Calculated properties

r²SCAN run on KGe2N3 [Cmc21] finished: density ρ = 4.80 g/cm³, E_coh = 4.09 eV atom⁻¹
r2SCAN+rVV10 run on WF4 [Immm] finished: net spin moment = 0.00 μB per atom
HSE run on Zn3HgBaTe5 [P2_13, no. 198] finished: calculated VBM–CBM gap = 1.45 eV
r2SCAN+rVV10 run on β-BaZn2As2 [I4/mmm] finished: K_0 = 58 GPa
r²SCAN run on Ti2NS2 [P-3m1] finished: elastic shear modulus = 33 GPa, Young modulus = 83 GPa
PET-MAD run on Rh7Ru5 [R-3m, no. 166], (0001) face finished: E_ads(N2, molecular) (MLIP energies and geometries) = -0.71 eV
HSE run on CdZnO2 [Pna21] finished: atomic volume = 13.9 Å³ per atom
r²SCAN run on In4NiK [Cmcm, no. 63], (010) face, alternative termination, non-spin-polarized finished: γ_surf = 0.57 J/m^2
r²SCAN run on ThYLa2N4 [R-3m, no. 166] finished: atomic volume = 17.3 Å³ per atom
r²SCAN run on beta-Nb2N [P-31m], (21-31) surface finished: γ_surf = 2.68 J/m^2
r²SCAN run on GaIn2N3 [Cmc2_1, no. 36] finished: ε_∞ (r2SCAN) = 7.30
r²SCAN run on SiC [P3, no. 143] finished: density ρ = 3.21 g/cm³, energy above the lowest-energy combination of other phases = 25 meV/atom, E_coh = 6.42 eV atom⁻¹ [experimental value: SiC (6H, P63mc): density = 3.21 g/cm³; SiC (F-43m): cohesive energy = 6.48 eV per atom (with the zero-point energy taken out)]
r²SCAN run on CdAg2GeS4 [Pna2_1, no. 33] finished: K_0 = 59 GPa
r²SCAN run on Mo15N16 [Cm, no. 8], (100) face finished: γ_surf = 2.33 J/m^2
HSE run on ordered InSb0.5As0.5 [P4_12_12, no. 92] finished: calculated direct band gap = 0.46 eV, calculated E_g (with SOC) = 0.28 eV [experimental value: InSb0.5As0.5 (alloy, zinc blende, F-43m): band gap = 0.11 eV (film, 5 K, magneto-infrared transmission)]
r2SCANh run on Ga15Al16Ge2As31 [R3m] finished: atomic volume = 22.8 Å³ per atom
r2SCAN+rVV10 run on PNF2 [Cmc2_1, no. 36] finished: net spin moment = 0.00 μB per atom
r²SCAN run on Ba22Rb2Si8O39 [P4/m, no. 83] finished: E_form = -3.07 eV atom⁻¹
r²SCAN run on AlCoSi [F-43m, no. 216], (331) face, nonmagnetic calculation finished: γ_surf = 1.81 J/m^2
r2SCAN+rVV10 run on Ge3O5(OH)2 [C2] finished: K_0 = 113 GPa
r2SCAN+rVV10 run on BiLiS2 [I4_1/amd, no. 141] finished: E_form = -0.86 eV atom⁻¹
HSE run on RhBiSe [P2_13, no. 198] finished: calculated direct band gap = 1.03 eV
r2SCAN+rVV10 run on Sm5Sr16K3Sb2S22 [Cm, no. 8] (remark: 4f levels left out) finished: calculated VBM–CBM gap = 1.36 eV
r2SCAN+rVV10 run on Rb8Hg2In5VTe16 [P-42m] finished: atomic volume = 35.5 Å³ per atom
GGA-PBEsol run on NiAs-type SnPt [P6_3/mmc, no. 194], (20-21) face finished: work function φ = 4.56 eV
r²SCAN run on Mg6Ni13Rh3Si7 [R3m], neutral Rh vacancy, Rh-rich finished: E_f = 1.54 eV
r2SCAN+rVV10 run on 2H-VTe2 [P63/mmc] finished: net spin moment = 0.00 μB per atom
HSE run on La7PmBi7O29(IO3) [P1] (remark: 4f levels left out) finished: calculated VBM–CBM gap = 2.18 eV
r²SCAN run on Ba9Pd6O2 [P-62m] finished: E_form = -0.95 eV atom⁻¹
r²SCAN run on delta-HfN finished: density ρ = 13.82 g/cm³, energy above the lowest-energy combination of other phases = 38 meV/atom, E_coh = 7.52 eV atom⁻¹, DOS at E_F = 0.30 per eV per atom [experimental value: density = 14 g/cm³, cohesive energy = 7.99 eV per atom (NaCl type)]
HSE run on V3O7 [C2/c] finished: calculated VBM–CBM gap = 1.68 eV
r²SCAN run on GaNiFe [F-43m, no. 216] finished: maximum on-site magnetic moment = 2.99 μB, saturation magnetization = 0.83 T, absolute spin polarisation at the Fermi level = 100 %, energy of the lowest non-ferromagnetic order relative to the ferromagnetic state = 254 meV per magnetic atom